Computed values

At the r²SCAN+rVV10 level, orthorhombic NiSi(001) on L12 Ni$_{3}$Si(110), coincidence cell 4 shows a work per unit area to separate the interface into two free surfaces of 4.54 J/m2, a shortest nearest-neighbour distance across the interface of 2.21 Å and a work function difference (NiSi minus Ni$_{3}$Si) of 0.140 eV.
According to r²SCAN+rVV10, Os(0001) on a ZrO$_{2}$($\bar{1}$11) (baddeleyite structure) substrate has an equilibrium interface separation d$_{eq}$ of 1.94 Å.
According to r²SCAN+rVV10 with HSE06 band edges, SnS2 on MoSi2N4 has a band offset CBM(SnS$_{2}$) − CBM(MoSi$_{2}$N$_{4}$) of -1.34 eV.
According to HSE06+SOC, the ZnS$_{1-x}$Se$_{x}$ (x = 0.75)–MgS heterointerface, pseudomorphic on GaAs(001) has a band offset CBM(MgS) − CBM(ZnS$_{0.25}$Se$_{0.75}$) of 0.544 eV, a band offset VBM(ZnS$_{0.25}$Se$_{0.75}$) − VBM(MgS) of 1.57 eV, a computed E$_{g}$(ZnS$_{0.25}$Se$_{0.75}$) of 2.42 eV and a computed E$_{g}$(MgS) of 4.53 eV.
When ScOF (P21/c) is measured, the volume is 11.46 Å³/atom (diffraction). At the r²SCAN level, monoclinic ScOF (P21/c) shows an average volume per atom of 11 Å³ per atom.
At the HSE06+SOC level, the Ge–GaP$_{1-x}$Sb$_{x}$ (x = 0.3125) heterointerface, pseudomorphic on GaAs(110) shows a band offset VBM(Ge) − VBM(GaP$_{0.6875}$Sb$_{0.3125}$) of 0.416 eV and a computed E$_{g}$(Ge) of 0.711 eV.
According to r²SCAN, an amorphous SiO$_{2}$/HfO$_{2}$ stack with an oxide layer whose cations are 75% vanadium and 25% tantalum (remark: a learned potential made the glass) has a shift in threshold voltage of -0.383 V, an additional thickness of 3.59 Å and a ΔE per cation vs. crystalline oxide of -0.123 eV.
According to r²SCAN+rVV10 with HSE06 band edges, Pmmn Cu3Sn(100) on P42/mnm MgF2(101) (remark: this method failed a lab check: a barrier's change between two metals on one substrate) has an n-type barrier height of 3.21 eV and a p-type barrier height of 6.42 eV.
According to r²SCAN+rVV10, cubic ZnS(110) on rhombohedral CuRhO$_{2}$(10$\bar{1}$4) has a shortest nearest-neighbour distance across the interface of 1.84 Å.
According to r²SCAN+rVV10, orthorhombic FeAl$_{6}$(001) on 3C-Ag(110) has a work per unit area to separate the interface into two free surfaces of 2.40 J/m2, a shortest nearest-neighbour distance across the interface of 2.51 Å and a work function difference (FeAl$_{6}$ minus Ag) of -0.206 eV.
According to r²SCAN with HSE06 band edges, a film of CrSc on a-HfO$_{2}$ (remark: a learned potential made the glass; doubtful) has a p-type barrier height of 4.57 eV.
At the r²SCAN+rVV10 with HSE06 band edges level, R-3m RbLaO2(0001) on Fm-3m HfO2(111) shows a band offset VBM(RbLaO$_{2}$) − VBM(HfO$_{2}$) of 4.25 eV and a band offset CBM(RbLaO$_{2}$) − CBM(HfO$_{2}$) of 3.56 eV.